Calculated properties

compound  space group  theory  result  experiment
Na2ZrBr6  P-31m  r²SCAN  theoretical band gap E_g 3.05 eV  -
orthorhombic K₃BaFeO₃  Cmcm, orthorhombic  r²SCAN  maximum local magnetic moment 2.49 Bohr magnetons; magnetisation μ_0M 0.00 T; magnetic energy difference ΔE = E_other − E_FM (lowest-energy other order) -5.7 meV per magnetic atom  -
tetragonal Mg₃NiO₄  P4/mmm, tetragonal  r2SCAN+U  maximum local magnetic moment 1.66 Bohr magnetons; magnetisation μ_0M 0.00 T; magnetic energy difference ΔE = E_other − E_FM (lowest-energy other order) -84 meV per magnetic atom  -
SrBr2  Pnma  r2SCAN+rVV10  theoretical band gap E_g 5.02 eV  -
monoclinic Li₂CuF₄  C2/m, monoclinic  r²SCAN  atomic volume 10.4 Å³/atom  -
trigonal HgTlSi₅As₃  P3m1, trigonal  r2SCAN+rVV10  formation energy from the elements 0.04 eV atom⁻¹  -
orthorhombic arsenic trioxide  Fdd2, orthorhombic  PET-MAD, harmonic (on a structure that the potential relaxed and DFT didn't)  minimum optical mode frequency at Γ from a machine-learning force field (MLFF, imaginary modes negative) -8 1/cm; ML-potential frequency of the top Gamma-point phonon excluding the LO shift 813 1/cm; lowest cell-doubling zone-boundary phonon frequency (MLIP, imaginary modes shown as negative) -8 1/cm; imaginary soft-mode frequency from an ML potential (most negative value, 0 if none) -12 1/cm; upper limit of the phonon spectrum predicted by an ML potential 814 1/cm  As2O3 (P21/c): highest zone-centre phonon 814 cm⁻¹ (Raman)
BiC6F3  P-1  r2SCAN+rVV10  calculated density 4.99 g/cm3; energy relative to competing phases 36 meV per atom; cohesive energy of the solid 6.18 eV atom⁻¹; DOS at E_F 0.00 per eV per atom  -
hexagonal sodium orthoborate  P-62m, hexagonal  HSE06  theoretical smallest direct band-gap energy E_g,dir 5.44 eV  -
orthorhombic LiCu₃Si  Cmcm, orthorhombic  r²SCAN  calculated density 6.50 g/cm3; energy relative to competing phases 32 meV per atom; cohesive energy of the solid 3.74 eV atom⁻¹; DOS at E_F 0.23 per eV per atom  -
cotunnite-type lead bromide  Pnma, orthorhombic  optB86b-vdW  calculated density 6.69 g/cm3; energy relative to competing phases -345 meV per atom  density 6.66 g/cm³ (298 K)
monoclinic Cs₃LuCl₆  P2₁/c, monoclinic  r²SCAN  calculated density 3.45 g/cm3; energy relative to competing phases 24 meV per atom; cohesive energy of the solid 3.87 eV atom⁻¹  -